magnesium metasilicate post-perovskite (#63) was studied in HSE06 hybrid DFT, where its theoretical bandgap energy equals 7.06 eV. As measured, MgSiO3 (enstatite, Pbca) has a band gap of 8.8 eV (300 K, normal-incidence specular reflectance). Ag$_2$CdGeTeSe$_3$ (#8) was studied in r²SCAN+rVV10, where its theoretical bandgap energy equals 0.18 eV. diantimony tritelluride (Sb$_2$Te$_3$) (#12) was studied in G0W0 with spin-orbit coupling, where its theoretical bandgap energy equals 0.50 eV. Experiment gives Sb2Te3 (phase not stated) a band gap of 0.3 eV (thermal gap, slowly crystallized samples; zero gap also reported). PbIn$_2$O$_5$ (#63) was studied in r2SCAN meta-GGA, where its theoretical bandgap energy equals 0.79 eV. wurtzite magnesium telluride was studied in DD-r²SCANH with spin-orbit coupling, where its theoretical bandgap energy equals 3.91 eV. Measurements on it find a band gap of 3.49 eV (β, wurtzite, direct). Within HSEsol, NaAg$_{15}$Al$_{16}$Te$_8$Se$_{24}$ (#1) is found to have a theoretical bandgap energy of 2.17 eV. Within r2SCAN meta-GGA, HfTi (#63) is found to have a theoretical bandgap energy of 0.00 eV. Within HSE06 hybrid DFT, digallium pentatelluride (Ga$_2$Te$_5$) (#12) is found to have a theoretical bandgap energy of 1.25 eV. When Ga2Te5 (I4/m) is measured, the smallest direct gap is 1.36 eV (film, optical absorption corrected for scattering).